Calculated properties

Task: estimate the PW91 result for ScGaAl$_2$N$_4$ in Cm (remark: doubtful: it includes the strain energy of another functional's geometry).
Answer: enthalpy of formation -1.2 eV/atom

Task: estimate the RPBE result for ordered MgS$_{0.8}$Se$_{0.2}$ in I$\bar{4}$m2.
Answer: enthalpy of formation -1.4 eV/atom

Task: estimate the r²SCAN result for In$_2$AlP$_3$ in P3m1 (remark: without LO-TO splitting).
Answer: highest-frequency Γ mode without LO–TO splitting 434 1/cm

Task: estimate the PBEsol result for La$_5$Sn$_3$ in P6$_3$/mcm (at the lattice parameters of Th$_5$Sn$_3$) (remark: doubtful: the average over energy may be far from the value at the Fermi level itself, and can even change the other way).
Answer: D(E) averaged from about 0.4 eV below to about 0.4 eV above E$_F$ 1.202 states/eV per atom

Q: What does PBE give for an atomically thin sheet of WMoS$_3$Se?
A: The theoretical band gap is 1.8 eV.

Task: estimate the AM05 result for YSc$_4$InN$_6$ in Cm.
Answer: electron band mass 0.27 m_0

Task: estimate the WC result for SnSiO4 in P21/c.
Answer: theoretical band gap 2.1 eV

Q: What does PW91+SOC give for B2 TiPt in Pm$\bar{3}$m (at 9 gigapascals)?
A: The volume is 15 Å³/atom.
As measured, TiPt (Pm-3m) at ambient pressure has a volume of 16.26 Å³/atom (diffraction).

Task: estimate the PBEsol result for T′-phase lanthanum cuprate (uniaxially strained by +3.6% along [110], zero transverse strain).
Answer: E$_{strain}$ 15.19 meV/atom

Task: estimate the PBEsol result for ordered Sn$_{0.1}$Ge$_{0.9}$ in R3m (uniaxially strained by -3.6% along [1$\bar{1}$00], zero transverse strain).
Answer: average nearest-neighbour interatomic distance 2.443 Å, shortest Ge–neighbor distance in the first coordination shell 2.429 Å and longest center-to-vertex distance in the Ge coordination polyhedron 2.621 Å

Q: What does PBEsol give for HfSnS4 in P21/m?
A: The bulk modulus B$_0$ is 61 GPa.

Task: estimate the rVV10 result for ZnGe$_2$SnO$_5$ in P3m1.
Answer: enthalpy of formation -1.3 eV/atom

Task: estimate the HSE06@PBE result for NaLiTa2O6 in R3 (-1% biaxial strain in the (10-10) plane).
Answer: theoretical band gap 5.2 eV

Task: estimate the PBE result for TiVO$_4$ in Cmmm.
Answer: D(E) averaged from about 0.2 eV below to about 0.2 eV above E$_F$ 0.483 states/eV per atom, maximum spin magnetic moment on a single atom 0.765 μ_B and relative energy E$_{rel}$ (reference: C2/c structure) 11.27 meV/atom

Q: What does MACE-MPA-0+D3(BJ) (machine-learned potential) give for KLaHf$_2$O$_6$ in I$\bar{4}$2m (uniaxially strained by +1.5% along [001]) (remark: without LO-TO splitting)?
A: The highest-frequency Γ mode without LO–TO splitting is 757 1/cm.

Q: What does MACE-MPA-0 (machine-learned potential) give for Fe$_3$Co$_3$Pt$_2$ in Pmmm (uniaxially strained by +2.25% along [100], zero transverse strain)?
A: The E$_{strain}$ is 4.596 meV/atom and the uniaxial tensile stress (negative in compression) is 5.035 GPa.